Experimentally, Cu3PS4 (Pmn21) has a volume of 17.52 Å³/atom (diffraction). We ran r²SCAN on Cu3PS4 in P-43m and found that its atomic volume is 17 Å³/atom. We ran MS-PBEl on K2TlAsBr6 in R3 and found that its atomic volume is 39 Å³/atom. We ran GGA-PBEsol on TaRu2RhAl2 in P4mm and found that its atomic volume is 14 Å³/atom. We ran AM05 on Li4CdN2 in R-3m and found that its atomic volume is 11 Å³/atom. When zinc-blende Si0.5Ge0.5 is calculated with PET-OMAD-S (machine-learned potential), the atomic volume is 21 Å³/atom. When Rb2KAlF6 in P-3m1 is calculated with HSE, the atomic volume is 21 Å³/atom. When CaInGaTe2S2 in P1 is calculated with GGA-PBEsol, the atomic volume is 29 Å³/atom. We ran r2SCAN+D4 on Ga5Al2As4Sb3 in R3m (-0.5% biaxial strain in the (10-10) plane) and found that its atomic volume is 25 Å³/atom. We ran HSE12s on Ti8Hg in I4/mmm and found that its atomic volume is 17 Å³/atom. We ran PET-OMat-S (machine-learned potential) on HfTiZrNi4Sb4 in I-4 and found that its atomic volume is 20 Å³/atom. In the lab, Se (P21/c) shows a volume of 30.13 Å³/atom (diffraction). We ran HSE06+D3(BJ) on Se in C2/m and found that its atomic volume is 26 Å³/atom. When Pb3SiCl2 in C2/m is calculated with HSE, the atomic volume is 31 Å³/atom. We ran DFT-LDA on SrCaAu2Sb2 in Cm and found that its atomic volume is 26 Å³/atom. We ran GGA-PBEsol on Ag3Al in Pmm2 and found that its atomic volume is 16 Å³/atom. We ran GGA-PBEsol on MgTa2Sn in P4/mmm and found that its atomic volume is 18 Å³/atom. We ran SCAN+rVV10 on Sr2CuO4 in I4/mmm and found that its atomic volume is 13 Å³/atom.